Computed values

beta-magnesium molybdate (C2/m) | revPBE | volume: 14.3 Å³ per atom; vs experiment: volume 13.23 Å³/atom (293 K, diffraction)
Heusler-type trimanganese silicide | r²SCAN | volume: 11.3 Å³ per atom; vs experiment: volume 11.71 Å³/atom (diffraction)
CaCu5-type lanthanum pentanickel (P6/mmm) | revPBE | volume: 14.7 Å³ per atom; vs experiment: volume 14.46 Å³/atom (diffraction)
tetragonal zircon BiVO4 (I41/amd) | MS2 | volume: 14.3 Å³ per atom; vs experiment: volume 14.63 Å³/atom (diffraction)
Ti2Sm2O5S2 (I4/mmm) | GGA-PBE | volume: 15.5 Å³ per atom; vs experiment: volume 15.22 Å³/atom (diffraction)
In3Gd (Pm-3m) | rVV10 | volume: 25.9 Å³ per atom
Fe2As (diiron arsenide) (P4/nmm) | rVV10 | volume: 13.3 Å³ per atom; vs experiment: volume 13.10 Å³/atom (diffraction)
NaBO2 (sodium metaborate) (R-3c) | r²SCAN+rVV10 | volume: 10.5 Å³ per atom; vs experiment: volume 11.08 Å³/atom (diffraction)
Fe2Ge3 (P-4c2) | r²SCAN0 | volume: 15.2 Å³ per atom
bertrandite (Be4Si2O9H2) | r²SCANh | volume: 8.8 Å³ per atom; vs experiment: volume 8.94 Å³/atom (diffraction)
high-temperature germanium(IV) sulfide | r²SCANh | volume: 28.0 Å³ per atom; vs experiment: volume 25.78 Å³/atom (diffraction)
cubic cadmium(II) fluoride | GGA-PBE | volume: 13.7 Å³ per atom; vs experiment: volume 13.03 Å³/atom (diffraction)
Pb3Y5 (P6_3/mcm) | r²SCAN+D3 | volume: 28.9 Å³ per atom
SnBa2CsS4Cl (P2_1/c) | LAK | volume: 32.2 Å³ per atom; vs experiment: volume 30.44 Å³/atom (153 K, diffraction)
hP12-tungsten diboride (P6_3/mmc) | r²SCAN+rVV10 | volume: 9.1 Å³ per atom; vs experiment: volume 8.91 Å³/atom (diffraction)
NbCuK2S4 (Fddd) | BEEF-vdW | volume: 27.8 Å³ per atom; vs experiment: volume 26.50 Å³/atom (diffraction)
Pt5Se4 (P2_1/c) | r²SCAN+D3 | volume: 18.5 Å³ per atom; vs experiment: volume 18.35 Å³/atom (diffraction)
B2 AuSc | rev-vdW-DF2 | volume: 19.3 Å³ per atom; vs experiment: volume 19.14 Å³/atom (diffraction)
α-niobium subcarbide (Pnma) | r²SCAN | volume: 14.1 Å³ per atom
Tm2ZnS4 (Pnma) | LAK | volume: 23.6 Å³ per atom; vs experiment: volume 23.21 Å³/atom (diffraction)
LiBH4 (lithium tetrahydroborate) (Pnma) | r²SCAN | volume: 8.6 Å³ per atom
Sr2YTaO6 (strontium yttrium tantalate) (P2_1/c) | GGA-PBEsol | volume: 13.9 Å³ per atom; vs experiment: volume 14.04 Å³/atom (293 K, diffraction)
ZnEuGeS4 (Fddd) | r²SCAN0 | volume: 23.3 Å³ per atom; vs experiment: volume 23.04 Å³/atom (296 K, diffraction)
Mo10K3O30 (C2/m) | PBE+D3 | volume: 14.3 Å³ per atom; vs experiment: volume 14.08 Å³/atom (diffraction)